DFT results

- Bi₂Br₃I₃, atomically thin sheet: HSE06@PBE calculated Eg (direct) 3.581 eV
- HgZn₅Te₆ [Cm, monoclinic], -3% biaxial strain in the (100) plane: HSE06@PBE calculated Eg (direct) 1.667 eV
- In₂GaAlN₄ [Pc, monoclinic], +1.6% biaxial strain in the (001) plane: DFT-LDA calculated Eg (direct) 0.799 eV
- Ga4TeSe3 [P3m1], -0.75% uniaxial strain along [1-100]: PBE+D3(BJ) calculated Eg (direct) 0.513 eV
- InGaTe₂ [P-3m1, trigonal]: HSE calculated Eg (direct) 0.815 eV
- diamond (C), -1.5% biaxial strain in the (111) plane: GW (G0W0@PBE) calculated Eg (direct) 7.040 eV [experiment: unstrained C (diamond, Fd-3m): smallest direct gap = 7.5 eV (approximate)]
- HfZr3O8 [P-4m2], -2.4% uniaxial strain along [001], other dimensions held: HSE06@PBE calculated Eg (direct) 6.083 eV
- HfZrSiGeTe₈, atomically thin sheet: GGA-PBEsol calculated Eg (direct) 0.754 eV
- In₂GaAlSbAs₃ [Pmm2, orthorhombic]: GW (G0W0@PBE) calculated Eg (direct) 0.740 eV
- fluorite-type SnO₂, on the lattice of ZrO2: DFT-LDA (remark: doubtful: the gap is so narrow that the bands may be crossed or inverted) calculated Eg (direct) 1.457 eV [experiment: unstrained SnO2 (P42/mnm): band gap = 3.5 eV (approximate)]
- GaAlO₃ [R32, rhombohedral], on the lattice of InAlO3: PBE0 calculated Eg (direct) 4.607 eV [experiment: GaAlO3 (alloy, R-3c): band gap = 6.45 eV (film, XPS energy-loss onset)]
- Ga₄PAs₃ [R3m, rhombohedral], -3% uniaxial strain along [0001]: GGA-PBE calculated Eg (direct) 0.436 eV [experiment: Ga4PAs3 (alloy, F-43m): band gap = 1.72 eV (film, photoluminescence)]
- In₃V₃N₈ [P-6, hexagonal]: HSEsol calculated Eg (direct) 1.648 eV
- GaTe, atomically thin sheet: HSE06@PBE calculated Eg (direct) 2.026 eV
- Sn₄Se₅S₃ [Cm, monoclinic], +1% uniaxial strain along [100]: HSE06@PBE calculated Eg (direct) 1.027 eV
- Sn₂SSe₃ [P-3m1, trigonal], +1% biaxial strain in the (0001) plane: HSE06@PBE calculated Eg (direct) 1.647 eV
- Hf₂ZrTiO₈ [Cmm2, orthorhombic]: HSE calculated Eg (direct) 4.145 eV
- InGaAlSb₃ [Imm2, orthorhombic], +2% biaxial strain in the (100) plane: r²SCAN calculated Eg (direct) 0.338 eV
- BO₂N, atomically thin sheet, -0.5% uniaxial strain in its plane, at right angles to a shortest lattice vector: PBE0@PBE calculated Eg (direct) 3.166 eV
- HfZrO₄ [P2₁, monoclinic], -1.6% biaxial strain in the (100) plane: HSE06@PBE calculated Eg (direct) 5.683 eV
- InGaP2 [P-4m2], on the lattice of InGaAs2: PBE0 calculated Eg (direct) 1.278 eV [experiment: unstrained Ga0.5In0.5P (alloy, F-43m): band gap = 1.9 eV (298 K, direct, random alloy (disordered Ga/In))]
- AlB5N6 [P-6m2]: HSE06@PBE calculated Eg (direct) 5.208 eV
- polar orthorhombic HfO₂ [Pca2₁, orthorhombic], +3% biaxial strain in the (001) plane: SCAN calculated Eg (direct) 5.258 eV [experiment: unstrained HfO2 (phase not stated): smallest direct gap = 5.9 eV]
- Ag3SBr [R3]: GGA-PBEsol calculated Eg (direct) 0.818 eV